* hexagonal Hg$_{3}$S$_{2}$Se [P6$_{3}$mc, no. 186]: PBEsol volume 27 Å³ per atom
* cubic ZrAuIn [F$\bar{4}$3m, no. 216]: PET-OMAD-S (machine-learned potential) volume 22 Å³ per atom
* tetragonal ordered Mg$_{0.5}$Cd$_{0.25}$Zn$_{0.25}$Te [I$\bar{4}$2m, no. 121], -2% biaxial strain in the (001) plane: r2SCAN volume 32 Å³ per atom
* PbBi2Te2Se2 [P2/m], +3% uniaxial strain along [100]: GFN1-xTB (tight binding) volume 28 Å³ per atom
* orthorhombic MnB$_{4}$ [Pnnm, no. 58]: PBEsol volume 7 Å³ per atom; vs experiment: MnB4 (C2/m): volume = 7.33 Å³/atom (diffraction)
* USbSe [P4/nmm]: PBEsol volume 24 Å³ per atom; vs experiment: volume = 25.20 Å³/atom (diffraction)
* tetragonal Li$_{2}$SrNb$_{2}$O$_{7}$ [I4/mmm, no. 139], -0.5% biaxial strain in the (001) plane: PET-MAD-S 1.6 (machine-learned potential) volume 12 Å³ per atom; vs experiment: unstrained Li2SrNb2O7 (I4/mmm): volume = 11.76 Å³/atom (diffraction)
* orthorhombic Hf$_{4}$IrZn$_{3}$ [Pmmm, no. 47]: r2SCAN volume 18 Å³ per atom